Computed values

BaHgO$_{2}$ [R$\bar{3}$m], -1.5% (0001) biaxial strain, out-of-plane dimension fixed
functional: r²SCAN
calculated minimum vertical band gap: 3.044 eV

cubic antiperovskite K$_{3}$OI, external pressure of 6 GPa
functional: HSE
calculated minimum vertical band gap: 2.901 eV

wurtzite AlSb [P6$_{3}$mc]
functional: LAK
calculated minimum vertical band gap: 1.449 eV
measured: AlSb (zincblende, F-43m): smallest direct gap = 2.3 eV (295 K, critical point E0, electroreflectance)

normal spinel MgAl$_{2}$O$_{4}$, -4.5% (001) biaxial strain, out-of-plane dimension fixed
functional: TPSS
calculated minimum vertical band gap: 6.216 eV

ScAlN$_{2}$ [P3m1], -4.5% (0001) biaxial strain
functional: HSE
calculated minimum vertical band gap: 4.149 eV

In$_{2}$AlAs$_{3}$ [I$\bar{4}$m2]
functional: GGA-PBEsol
calculated minimum vertical band gap: 0.268 eV

CdSe [P6$_{3}$/mmc]
functional: HSEsol
calculated minimum vertical band gap: 0.706 eV
measured: CdSe (hexagonal, P63mc): band gap = 1.74 eV

CdHgS$_{2}$ [P3m1]
functional: PBE0
calculated minimum vertical band gap: 1.926 eV

BeSO$_{4}$ [I$\bar{4}$]
functional: r²SCAN
calculated minimum vertical band gap: 8.090 eV

Ca$_{2}$PI [R$\bar{3}$m], external pressure of 4 GPa
functional: optB88-vdW
calculated minimum vertical band gap: 1.669 eV

B$_{6}$P [R$\bar{3}$m], +2.4% (0001) biaxial strain
functional: GGA-PBEsol
calculated minimum vertical band gap: 2.338 eV

MgZnO2 [P3m1], +1.5% biaxial strain in the (0001) plane
functional: DFT-LDA
calculated minimum vertical band gap: 1.639 eV
measured: MgZnO2 (alloy, P63mc): band gap = 4.5 eV (film)